B6N5As in Cm was studied in PBE+D3, where its calculated band gap equals 0.00 eV. RuNiSi2 in P21 was studied in DFT-PBEsol, where its energy of formation equals -0.69 eV/atom. GeSe in P63mc was studied in PET-OMAD-S (machine-learned potential), where its volume equals 26.8 Å³/atom. Experiment gives GeSe (Pnma) a volume of 22.91 Å³/atom (diffraction). GaF3 in R-3c was studied in PET-OMat-S+D3(BJ) (machine-learned potential), where its bulk modulus equals 42 GPa. As measured, GaF3 (R-3c) has a bulk modulus of 28 GPa (powder, angle-dispersive X-ray diffraction up to 10 GPa). Within DFT-HSE06, ZrSiC2 in P63mc is found to have a calculated band gap of 1.28 eV. A nanosheet of SnS2 was studied in DFT-HSE06, where its electron affinity equals 4.89 eV. Within DFT-PBE, RhIrO4 in Cmmm is found to have a lattice constant a of 6.388 Å, a lattice constant b of 6.445 Å, a lattice constant c of 3.152 Å, a density of 9.192 g/cm³, a mean distance to the nearest neighbour of 1.972 Å and a shortest distance from Ir to its first shell of neighbours of 1.952 Å. Within PET-OMat-S (machine-learned potential), MgHfOs2C4 in P4mm is found to have a bulk modulus of 212 GPa. Within MACE-MPA-0 (machine-learned potential), L12 ZrIr3 in Pm-3m ((001) biaxial strain, ε = +0.5%) is found to have a volume of 16.0 Å³/atom. In the lab, unstrained ZrIr3 (Pm-3m) shows a volume of 15.29 Å³/atom (diffraction). Hf2ZrS6 in C2/m ((001) biaxial strain, ε = -1.5%) was studied in PET-OMat-S+D3(BJ) (machine-learned potential), where its volume equals 21.1 Å³/atom. orthorhombic GeS in Pnma was studied in HSE06@PBE, where its calculated band gap equals 1.69 eV. As measured, GeS (Pnma) has a band gap of 1.8 eV (orthorhombic). Within HSE06@PBE, HfZr3O8 in Pmm2 (-2.4% uniaxial strain along [010]) is found to have a calculated band gap of 6.15 eV. Within DFT-PBE, TiSiC2 in P63mc is found to have a mean electron mass of 0.38 m_e. Within PET-OMAD-S+D3(BJ) (machine-learned potential), marcasite-type OsAs2 is found to have a shear modulus (Hill average) of 118.5 GPa and a Young's modulus (Hill average) of 290.8 GPa. Within PBE+D3(BJ), GaAl2N3 in I-4m2 is found to have a bulk modulus of 191 GPa. Within PET-OMat-S+D3(BJ) (machine-learned potential), Y2O3 in P-3m1 (cell parameters taken from La2O3) is found to have an elastic constant C11 of 112.7 GPa, an elastic constant C12 of 38.02 GPa, an elastic constant C13 of 27.12 GPa, an elastic constant C33 of 95.87 GPa and an elastic constant C44 of 26.72 GPa.